DFT results

formula	space group	case	experiment	theory	remark	result
ScCo2Al	Fm-3m	-	-	r²SCAN, from the optical spectrum	-	free-carrier plasma frequency ω_p 3.23 eV
Li2Al2SiS6	C2	-	-	r²SCANh	-	E_form -1.3 eV per atom
YCu2Si2	I4/mmm, #139	-	-	r²SCAN, for the best-conducting or the mean polarisation	above a zero of ε1 at 1.13 eV that is too damped to count	ħω_p of the lowest plasmon (most conductive polarisation or polarisation average) 16.62 eV
Hf3SbTe3	P63/m, #176	-	-	PBEsol	-	E_form -0.7 eV per atom
Ca2TiV2F18	P-1, #2	-	-	r2SCAN	-	V/N 14 A^3/atom
TiMo	Cmmm, #65	-	-	PBE	-	V/N 16 A^3/atom
LiAuS	Cmcm, #63	-	LiAuS (Fddd): volume = 18.69 Å³/atom (153 K, diffraction)	r²SCAN+rVV10	-	V/N 19 A^3/atom
GaPH2Br2	Imm2, #44	-	-	HSE06	-	theoretical energy gap 3.7 eV
MnBr3	P-1, #2	-	-	r²SCAN+rVV10, averaged at 300 K	-	average hole effective mass 7.14 mₑ
KCu3S2	C2/m	-	band gap = 1.46 eV (powder, UV-vis absorption)	HSE06 with spin-orbit coupling	-	theoretical energy gap 1.5 eV
YAlH6	R-3m	-	-	r²SCAN+rVV10	-	mass density 3.03 g/cc; energy above the convex hull of competing phases 34 meV atom⁻¹; cohesive energy (E_coh) 3.14 eV per atom
ZnInPS	Pmn21, #31	-	-	a calculation of effective masses (r²SCAN on HSE06's structure, without spin-orbit coupling)	-	average hole effective mass 0.42 mₑ; electron effective mass for density of states calculations 0.15 mₑ; lightest principal electron mass 0.14 mₑ; m*_e along the heaviest axis 0.16 mₑ; energy separation to the next conduction band at the CBM 0.59 eV; density of states effective mass of holes m_dh 0.72 mₑ
trigonal BaSi2	P-3m1, #164	-	-	r2SCAN	-	magnetization M 0.0 μ_B/atom
SnGeTe2	P4/mmm, #123	-	-	r2SCAN	-	G 36 GPa; Young's modulus 86 GPa
Ti2Au3Cd2	I4/mmm, #139	-	-	r²SCAN+rVV10	-	E_form -0.3 eV per atom
HfH	P42/mmc, #131	-	-	phonons alone in PBEsol, at 300 K	-	electron mean free path at 300 K 6.2 nm
TlAsF4	P21/m	-	-	r2SCAN	-	E_form -2.2 eV per atom
NaCuF4	I4/mcm	-	-	HSE06	-	theoretical energy gap 3.9 eV
beta-SnF2	-	-	-	r²SCAN+rVV10	-	ω_max(Γ) without LO-TO splitting 450 cm⁻¹; phonon frequency ω of the strongest Raman-active mode with 120 < ω < 400 cm⁻¹ 363 cm⁻¹; absolute Raman efficiency of the dominant line in the 120–400 cm⁻¹ window 108.3 10⁻⁹ per cm and steradian; total Raman scattering efficiency in the 120–400 cm⁻¹ range (excluding LO modes) 161.6 10⁻⁹ per cm and steradian; contribution of the strongest Raman mode between 120 and 400 cm⁻¹ to the total peak area above 50 cm⁻¹ (without longitudinal optical modes) 26 %
YbTh(PO4)2	Pc, #7	-	-	r2SCAN	-	V/N 12 A^3/atom
cubic perovskite CsZnF3	-	-	-	r2SCAN	-	ε_∞ 2.64; frequency of the softest optical mode at the Brillouin-zone center 122 cm⁻¹; highest optical phonon frequency for q → 0 including the nonanalytic term 366 cm⁻¹
Mg3CuAl3Si2	P-62m, #189	-	-	r2SCAN	-	lowest principal value of ρ_e-ph at 300 K from the r2SCAN functional 18.13 micro-ohm cm; ρ_max/ρ_min over crystal directions in r2SCAN 1.15; phonon-limited resistivity at 77 K from the Ziman formula (r2SCAN) 2.00 micro-ohm cm; phonon-limited TCR at 300 K 0.40 % per K; electron transport lifetime τ_tr at 300 K (Drude model, r2SCAN) 12.4 fs; unscreened plasma frequency ω_p from the r²SCAN functional 4.46 eV
HfZr2	P6/mmm, #191	-	-	PBEsol, fully quasi-harmonic	-	direction-averaged CLTE (PBEsol, full QHA, T = 300 K) 7.5 ×10⁻⁶ K⁻¹
CaAl2S4	I-4	-	-	r²SCAN+rVV10	-	ω_max(Γ) without LO-TO splitting 472 cm⁻¹; phonon frequency ω of the strongest Raman-active mode with 120 < ω < 400 cm⁻¹ 280 cm⁻¹; absolute Raman efficiency of the dominant line in the 120–400 cm⁻¹ window 332.8 10⁻⁹ per cm and steradian; total Raman scattering efficiency in the 120–400 cm⁻¹ range (excluding LO modes) 624.9 10⁻⁹ per cm and steradian; area of the dominant Raman band in the 120–400 cm⁻¹ window normalised to the whole-spectrum area 48 %
Ba2Cu2ThS5	C2/m, #12	-	-	r2SCAN	-	E_form -1.8 eV per atom
BrCl	P3121, #152	-	-	r²SCAN+D4	-	V/N 30 A^3/atom
Cs2SnICl3	Cmc21, #36	-	-	r²SCAN+rVV10	-	V/N 40 A^3/atom
LiSbTe2	R-3m, #166	-	-	r²SCAN+rVV10	-	ε_s 234
Zn2(Se2O4)(SeO3)	P1, #1	gap: G0W0	-	the Bethe-Salpeter equation (on r²SCAN's bands, from G0W0's gap)	-	theoretical energy of the lowest optically active exciton (with E_g from G0W0) 3.72 eV
NaScCu2P2	P-3m1, #164	-	-	PBEsol	-	ρ_max/ρ_min over crystal directions 3.12; phonon contribution to the resistivity at T = 300 K along the best-conducting axis 22.17 micro-ohm cm; electrical resistivity of a square nanowire 8 nm wide at 300 K 51.7 micro-ohm cm; electron momentum relaxation time at 300 K (Drude model) 23.7 fs; plasma frequency (PBEsol) 2.68 eV; electron-phonon resistivity at 77 K in the Ziman approximation 3.65 micro-ohm cm
NaHfF5	Pnma	-	-	r2SCAN	-	magnetization M 0.0 μ_B/atom
Rb2PdC2	P-3m1, #164	-	-	an optimally tuned hybrid (PBE-based, with a spin-orbit correction)	-	theoretical E_g^dir − E_g (optimally tuned hybrid) 0.00 eV